CrO3 (Ama2) by HSE06 (remark: doubtful: the step to a band edge, which was taken from another method's bands, may not hold here) -> calculated band gap 3.24 eV [lab value: optical gap = 2.0 eV]
Li₂NbBiO₆ (R3, rhombohedral), (0001)-plane biaxial strain: +1.2% by PBE -> strain normal to the (0001) plane -0.331 %
Li2NF (P-6m2), at 5 GPa by r2SCAN -> calculated band gap 0.00 eV
Pt₃RuSiGe₃ (Pm, monoclinic) by PBEsol -> energy of formation -0.55 eV per atom
BePb4SSe4 (I4mm) by PET-MAD-S 1.6 (machine-learned potential) -> lowest optical phonon at the zone centre (negative if imaginary) -337.4 cm⁻¹
In₃Sb (Pmm2, orthorhombic), biaxially strained by -3.6% in the (100) plane, cell otherwise fixed by r2SCAN -> mean in-plane stress, positive in tension -3.187 GPa
Ni₅Ge₃ (C2/c, monoclinic), (100)-plane biaxial strain: -1% by PBE -> volume 12.5 Å³ per atom
Li₂MgTl (Fm3̄m, cubic) by PBEsol -> density 5.417 g/cm³, mean distance to the nearest neighbour 2.890 Å, lattice constant a 6.675 Å, mean distance from the Tl site to its 8 nearest neighbours 2.890 Å [lab value: a = 6.803 Å (diffraction)]
schiavinatoite (BNbO₄) by PBE -> mean electron mass 6.15 electron masses
thallium lead iodide (Cmcm, orthorhombic) by r2SCAN -> energy of formation -0.91 eV per atom
Cd2SeTe (R3m) by PBE+D3(BJ) -> volume 31.8 Å³ per atom
Sb₂RuFeO₆ (R3, rhombohedral) by PBEsol -> energy of formation -1.07 eV per atom
RhNi2Cu2Al5 (Cm) by PBEsol -> shortest distance from Rh to its first shell of neighbours 2.450 Å, longest distance from Rh to its first shell of neighbours 2.879 Å
strontium aluminum tantalate (P4/mmm, tetragonal), pressurized to 2 GPa by MACE-MPA-0 (machine-learned potential) -> volume 12.3 Å³ per atom
K₃TaBi₂O₉ (P4/mmm, tetragonal) by r2SCAN -> density 6.787 g/cm³, mean distance to the nearest neighbour 2.208 Å, lattice constant a 4.122 Å, lattice constant c 12.39 Å, mean distance from the Bi site to its 6 nearest neighbours 2.081 Å
lanthanum hexaboride (Pm3̄m, cubic), +1.5% uniaxial strain parallel to [001] by PBEsol -> density of states within about 0.2 eV of the Fermi level 0.129 states/eV per atom, energy relative to the unstrained cell 3.332 meV/atom, uniaxial stress, positive in tension 6.982 GPa